We ran PBEsol on the (010) surface of Ga3AlBAs5 (Cm) (3.9 Å film) and found that its ionisation energy is 5.34 eV.
We ran HISS on a nanosheet of GeS (germanium monosulfide) (P6_3mc) (1-layer-thick film) (remark: doubtful) and found that its ionisation energy is 7.51 eV. In experiments on GeS (orthorhombic (GeS-type, Pnma)), the ionisation energy is 5.7 eV (photoemission).
When a (001) slab of YScN2 (I4_1/amd) (film thickness 9.3 Å) is calculated with HSE06, the ionisation energy is 3.70 eV.
When a vanadium dopant on a molybdenum site (next to 4 S and 2 Te) in a sheet of ordered MoS1.5Te0.5 (substituted fraction x = 1/12) is calculated with HISS (remark: doubtful), the ionisation energy is 6.60 eV.